Computed values

Compound; Space group; Case; Theory; Computed band gap [eV]; lab value
indium monotelluride; Fm-3m; pressurized to 1.5 GPa; r2SCAN; 0.00; InTe (I4/mcm) at ambient pressure: band gap 0.22 eV (polycrystal, optical absorption)
Ta3VRh2; Fmm2; -; HISS; 0.00; -
Ga2SSeTe; Pm; -; HSE06+D3(BJ); 1.10; -
Fe6Al2PN; C2/m; -; HSE06; 0.00; -